{"formula": "NaPb4S5", "sg": "I4/m", "xc": "r2SCAN+rVV10", "spin polarization of the current (negative for minority spin) [%]": 0.00, "Fermi velocity (RMS average) [10⁵ m/s]": 4.53, "ωp,min over all directions [eV]": 2.16, "electron mean free path–resistivity product λρ_0 [10⁻¹⁶ Ω m²]": 30.5, "resistivity times electron mean free path along the axis where the product is smallest [10⁻¹⁶ Ω m²]": 17.7, "ρ × λ (worst-case axis) [10⁻¹⁶ Ω m²]": 47.7}
{"formula": "LaCrO3", "sg": "Pnma", "xc": "HSE06 hybrid DFT", "theoretical minimum direct energy gap [eV]": 4.44, "bandgap calculated with spin–orbit coupling (SOC) [eV]": 4.39, "measured": "band gap = 3.21 eV (powder), optical gap = 3.4 eV (orthorhombic, optical measurement)"}
{"formula": "orthorhombic Nb3B4", "sg": "Immm", "xc": "r2SCAN meta-GGA", "TDDFT absorption depth at 30.4 nm [nm]": 7.4, "TDDFT absorption depth at 58.4 nm [nm]": 7.8, "R(30.4 nm) from TDDFT [%]": 3.14, "R(58.4 nm) from TDDFT [%]": 38.1}
{"formula": "tetragonal Ag2BeSnTe4", "sg": "I-4", "case": "temperature: 300", "xc": "r2SCAN+rVV10", "lattice contribution to the c-axis thermal conductivity at 300 K from Boltzmann transport theory at the r2SCAN level [W/mK]": 1.49}
{"formula": "cubic ZnAl2S4", "sg": "Fd-3m", "xc": "HSE06 hybrid DFT", "theoretical minimum direct energy gap [eV]": 3.46}
{"formula": "monoclinic YTh3", "sg": "C2/m", "xc": "r2SCAN meta-GGA", "crystal density [g cm⁻³]": 10.12, "energy above the convex hull of competing phases [meV/atom]": 45, "cohesive energy (E_coh) [eV atom⁻¹]": 5.44, "D(EF) [per eV per atom]": 1.34}
{"formula": "HfSi2O6", "sg": "C2/c", "xc": "GLLB-SC", "theoretical energy gap at the GLLB-SC level [eV]": 9.59}
{"formula": "cubic ScNi", "sg": "Pm-3m", "xc": "r2SCAN meta-GGA", "formation energy [eV atom⁻¹]": -0.48, "measured": "formation enthalpy = -89.3 kJ/mol (give or take 0.024, by direct synthesis calorimetry)"}
{"formula": "monoclinic La6Ge2AsTe3", "sg": "C2/m", "xc": "r2SCAN+rVV10", "formation energy [eV atom⁻¹]": -1.65}
{"formula": "Si3N4", "sg": "P63/m", "case": "temperature: 300, grain: 20", "xc": "Boltzmann equation in PET-MAD, on a structure that the potential relaxed and DFT didn't", "mean LTC in 20 nm grains at 300 K from Boltzmann transport calculations using a machine-learned force field [W/mK]": 23.21}
{"formula": "trigonal ZnAlAsS", "sg": "P3m1", "xc": "r2SCANh", "theoretical minimum direct energy gap [eV]": 2.34, "crystal density [g cm⁻³]": 3.89}
{"formula": "monoclinic ZrSi2O6", "sg": "C2/c", "case": "wavelength: 248, thickness: 2000, diameter: 50, bias: 3, gap: HSE06, bands: semilocal, hole mobility: 70", "xc": "AMSET (on r2SCAN's bands)", "remark": "with an input set by hand", "electron mobility in the photodiode [cm2/V·s]": 2.3}